Al2CS (space group P-3m1) by HSE => computed band gap 3.35 eV
AgGaMg2Te4 (space group I-42m) by r2SCAN+rVV10 => magnetic moment per atom 0.00 μB/atom
Ge5Te6 (space group R-3m) by r2SCAN+rVV10 (remark: without scattering by electrons; metallic, and in good metals electrons carry most of the heat; the lattice part leaves out scattering by electrons, so may be too high) => electronic part of the thermal conductivity (WF law, r2SCAN, 300 K) 6.90 W/m-K, highest directional κL at 300 K (r2SCAN+vdW) 2.4 W/m-K
CaSnO3 (space group R-3) by HSE06+D3 => computed minimum direct band gap 5.31 eV, mass density 5.28 g/cc, formation energy ΔEcp relative to the most competing phases 23 meV/atom [experimental value: CaSnO3 (perovskite type, Pnma): density 5.572 g/cm³ (X-ray cell volume)]
I5SbSr4 (space group C2/m) by r2SCAN+rVV10 => mean atomic volume 43.4 Å³/atom
coesite (O2Si) (space group C2/c) by r²SCAN => heat of formation -3.01 eV per atom [experimental value: formation enthalpy -906.9 kJ/mol, or -3.1331 eV/atom (coesite, 298 K)]
Li7NbO6 (space group P1), temperature: 300 by Boltzmann equation in r2SCAN => r²SCAN-calculated mean κph at 300 K 2.96 W/m-K, lattice contribution to the thermal conductivity along the least conducting axis at 300 K, calculated by solving the BTE with the r²SCAN functional 2.52 W/m-K, κL anisotropy (max/min) at 300 K from the r²SCAN phonon BTE 1.32, average frequency-normalised phonon broadening at 300 K at the r2SCAN level 5.7 %, fraction of the phonon thermal conductivity carried by interband tunneling at 300 K (r2SCAN BTE) 28.73 %
YAP (AlO3Y) by r2SCAN0 => computed band gap 8.60 eV
In3O2Sr7 (space group I4/mmm) by r²SCAN => modulus of elasticity in shear 16 GPa, tensile modulus 43 GPa
Bi6In2Sr5 (space group Pbam) by r2SCAN+rVV10 => mean atomic volume 35.4 Å³/atom
In5RhZr (space group P4/mmm) by r²SCAN => magnetic moment per atom 0.00 μB/atom
O8Si3Sn (space group P3_221) by r²SCAN => heat of formation -2.62 eV per atom
CuHg2Se3 (space group Imm2) by r²SCAN => magnetic moment per atom 0.00 μB/atom
zinc-blende ZnS (space group F-43m) by DD-RSH-CAM with spin-orbit coupling => computed band gap 3.95 eV [experimental value: band gap 3.66 eV (zincblende, 300 K, direct)]
Cd4SSe3 (space group Pmn2_1) by derived from AMSET without the carriers' screening of phonons (r2SCAN's bands fitted to HSE06's, with spin-orbit coupling), and from the phonons' Boltzmann equation (r2SCAN+rVV10) => maximum figure of merit zT under electron doping at 300 K based on the computed lattice thermal conductivity 0.015
CsYHgSe3 (space group Cmcm), (010) surface by r²SCAN => ionization energy 3.02 eV
C2GaTiV2 (space group P6_3/mmc) by r²SCAN => modulus of elasticity in shear 138 GPa, tensile modulus 337 GPa
CsLa2CuSe4 (space group Cmcm) by strained cells' levels (r2SCAN, without spin-orbit coupling) => electron deformation potential 2.4 eV
CdLaRbTe3 (space group Cmcm) by r2SCAN+rVV10 => mass density 5.32 g/cc, formation energy ΔEcp relative to the most competing phases -5 meV/atom, cohesion energy 3.66 eV per atom
Bi3In3La2 (space group Pmmm) by r2SCAN+rVV10 => magnetic moment per atom 0.00 μB/atom
AlSe (space group R3m), temperature: 300, grain: 20, mass of: Al, mass: 171.7 by Boltzmann equation in r2SCAN+rVV10, with Al's mass set to 171.7 => relative coherence contribution to the lattice thermal conductivity at 300 K (BTE, r2SCAN, one element's mass changed) 0.17 %, Γ_4ph/Γ_total of heat-carrying phonons at 300 K (r2SCAN, BTE, mass of one element changed) 15.3 %, phonon MFP at 50% κL accumulation at 300 K from the r2SCAN BTE with the atomic mass of one element modified 130.9 nm, lattice thermal conductivity along the a axis at 300 K from the Boltzmann transport equation in r2SCAN with the atomic mass of one element changed 21.33 W/m-K, r2SCAN lattice thermal conductivity κ_lat in the b direction at 300 K from the Boltzmann transport equation with one element's mass altered 21.33 W/m-K, κph ∥ c (300 K, phonon BTE, DFT-r2SCAN, modified mass for one element) 1.43 W/m-K
AlIn2N3 (111) (space group Cm) by r²SCAN => surface energy γ 1.52 J m⁻²
CdGaSm (space group P-62m) by r²SCAN => heat of formation -0.62 eV per atom
Ga2S5Sr2 (space group P-3m1) by rev-vdW-DF2 => mean atomic volume 24.7 Å³/atom [experimental value: Ga2S5Sr2 (Pbca): volume 23.40 Å³/atom (diffraction)]